rhombohedral NaAuBr2 in R-3m by r2SCAN meta-GGA => volume 25.2 Å³ per atom
rock-salt LiCl, under biaxial strain of +2% in the (001) plane by PBE+D4 => volume 16.8 Å³ per atom [experiment: unstrained LiCl (Fm-3m): volume = 17.00 Å³/atom (diffraction)]
AlB2-type HfB2 in P6/mmm by SevenNet-l3i5 (machine-learned potential) => volume 10.0 Å³ per atom [experiment: volume = 9.90 Å³/atom (diffraction)]
orthorhombic CoNiCuAl3 in Amm2 by DFT (PBEsol) => volume 12.0 Å³ per atom
alpha-Si3N4 in P31c, +1% biaxial strain in the (0001) plane by PET-OMat-S (machine-learned potential) => volume 10.8 Å³ per atom [experiment: unstrained Si3N4 (P31c): volume = 10.49 Å³/atom (diffraction)]
double perovskite Ba2ScTaO6 in Fm-3m, P4/mmm configuration, 100% heteroatomic pairs by MACE-MPA-0+D3(BJ) (machine-learned potential) => volume 14.1 Å³ per atom
Ba2CaTeO6 in Fm-3m, at 6 GPa by PET-OMat-S+D3(BJ) (machine-learned potential) => volume 14.3 Å³ per atom
rhombohedral Sc2GeHfO6 in R-3, at p = 3 GPa by PET-OMAD-S+D3(BJ) (machine-learned potential) => volume 12.5 Å³ per atom
CrVO4-type PVO4 in Cmcm, no spin by DFT (PBE) => volume 10.4 Å³ per atom [experiment: PVO4 (Cmcm): volume = 10.65 Å³/atom (diffraction)]
cubic Li2TlPb in Fm-3m by DFT (PBEsol) => volume 20.9 Å³ per atom
tetragonal CsTiICl2 in P4/mmm, -2.25% [100] uniaxial strain by PET-OMat-S (machine-learned potential) => volume 31.5 Å³ per atom
HfZrTi2Si4 in Pmmm by DFT (PBEsol) => volume 15.8 Å³ per atom
GeSi3 in P-4m2 by PET-OMat-S (machine-learned potential) => volume 21.1 Å³ per atom
orthorhombic Pb3S2Se in Immm by optB88-vdW => volume 28.5 Å³ per atom
monoclinic Sn4SSeTe2 in P2/m, under biaxial strain of -3% in the (001) plane by DFT (PBE) => volume 28.4 Å³ per atom
TaNi2 in I4/mmm, +1.5% biaxial strain in the (100) plane by EAM (force field) => volume 12.7 Å³ per atom [experiment: unstrained TaNi2 (I4/mmm): volume = 13.11 Å³/atom (diffraction)]
cubic Ba2ZrHfO6 in Fm-3m by DFT (PBE) => volume 15.0 Å³ per atom
orthorhombic SnSi3Ge4 in Pmm2 by DFT (PBEsol) => volume 22.8 Å³ per atom
rhombohedral HfSiGe2 in R3m by DFT (PBEsol) => volume 24.3 Å³ per atom
orthorhombic MgAg3 in Cmmm by DFT (PBE) => volume 18.1 Å³ per atom [experiment: MgAg3 (Pm-3m): volume = 17.34 Å³/atom (diffraction)]
pyrite-type PdAs2 by MACE-MPA-0 (machine-learned potential) => volume 18.8 Å³ per atom [experiment: volume = 17.87 Å³/atom (diffraction)]
L12 Pt3Sn in Pm-3m, at 6 GPa by r2SCAN meta-GGA => volume 16.0 Å³ per atom [experiment: Pt3Sn (Pm-3m) at ambient pressure: volume = 16.00 Å³/atom (diffraction)]
SiO2 in P6222, +0.75% uniaxial strain along [1-100] by r2SCAN meta-GGA => volume 13.7 Å³ per atom [experiment: unstrained SiO2 (P6222): volume = 13.23 Å³/atom (diffraction)]
orthorhombic Fe2PtPd in Pmmm by PET-OMat-S (machine-learned potential) => volume 13.9 Å³ per atom